Simulation summary

As measured, unstrained LiC (Immm) has a volume of 11.99 Å³/atom (diffraction).
Task: estimate the DFT-PBE result for LiC (space group Immm) (+1% biaxial strain in the (001) plane).
Answer: volume 12.0 Å^3/atom